Calculated properties

PET-OMAD-S (machine-learned potential) predicts that ordered Sn0.75Si0.25 in P-4m2 (-0.8% uniaxial strain along [110]) has a strain energy of 0.221 meV per atom and a uniaxial stress (+ tensile, − compressive) of -0.297 GPa.

DFT-PBE gives CoAg in Amm2 a net magnetization of 0.85 μ_B/atom.

DFT (LDA) predicts that 2H-VSe2 has a net magnetization of 0.20 μ_B/atom.

DFT (LDA) gives zinc-blende AlP in F-43m (-0.8% biaxial strain in the (001) plane) a conduction-band effective mass of 0.33 m0.

r²SCAN+D3(BJ) gives KLiTe in P4/nmm (+1.5% biaxial strain in the (001) plane) a conduction-band effective mass of 0.27 m0.

PBE0@PBE gives Cs4BiTaCl12 in R-3m (+0.5% biaxial strain in the (0001) plane) a theoretical smallest direct gap of 3.109 eV.

PBE+U predicts that Cs4CdNi3F12 in R-3m has a lattice parameter a of 6.301 Å and a c-axis lattice parameter of 30.44 Å. Experiment gives it a = 6.21, c = 30 Å (diffraction).

DFT-PBE predicts that CdMn3Te4 in P-3m1 (at 6 GPa) has a relative volume change of -10.14 %.

TPSS predicts that Ru7B3 in P6_3mc has an electronic density of states near the Fermi level (within about 0.4 eV) of 0.861 states/eV per atom.

DFT-r2SCAN predicts that HfN in P6_3/mmc (at 5 GPa, started as NiAs type) has an electronic density of states near the Fermi level (within about 0.2 eV) of 0.322 states/eV per atom.

DFT (LDA) gives ordered In0.5Ga0.5Se in P4/mmm a cell volume per atom of 21.7 Å^3/atom.

MACE-MPA-0 (machine-learned potential) gives Mn2IrPd in C2/m a ΔH_f of 0.00 eV/atom.